Calculated properties

CaCAs2 in R-3m / PET-OMat-S (machine-learned potential) / energy of formation 0.20 eV/atom
trigonal YScGaN3 in P3m1, No. 156, lattice parameters set to YScInN3 values / DFT-PBEsol / hole mass (harmonic mean over directions) 0.594 m_e
rock salt magnesium sulfide in Fm-3m, No. 225, uniaxially strained by +1.5% along [110] / GW (G₀W₀@PBEsol) / computed band gap 4.01 eV
tetragonal CuIr in P4/mmm, No. 123 / DFT-PBEsol / density 16.43 g/cm³ / mean distance to the nearest neighbour 2.629 Å / lattice constant a 2.645 Å / lattice constant c 3.695 Å / mean distance from the Cu site to its 12 nearest neighbours 2.634 Å
cubic B4PN3 in P-43m, No. 215 / DFT-PBEsol / mean electronic relative permittivity 6.170 / mean lattice thermal conductivity at 300 K 139.4 W/(m K) / mean lattice thermal conductivity at 300 K with a single isotope of each element 156.4 W/(m K) / long-wavelength refractive index (mean over directions) 2.484 / birefringence (extraordinary less ordinary index) 0.000
cubic lithium zinc arsenide (LiZnAs) in F-43m, No. 216, lattice parameters set to LiZnP values / DFT (LDA) / computed band gap 0.75 eV; vs observed: unstrained LiZnAs (F-43m): band gap 1.51 eV (300 K, optical absorption edge)
B1 hafnium carbide, (110) in-plane biaxial strain of +1%, no out-of-plane cell relaxation / DFT-PBEsol / phonon-limited resistivity at 300 K 14.4 μΩ cm; vs observed: unstrained HfC (Fm-3m): resistivity 37 μΩ cm (295 K, handbook value)
tetragonal Zr2Ni in I4/mcm, No. 140, 6 GPa / DFT-PBEsol / resistivity from phonons at 300 K (in the basal plane) 56.90 μΩ cm / resistivity from phonons at 300 K (along c) 59.74 μΩ cm / electrons' mean free path at 300 K 2.557 nm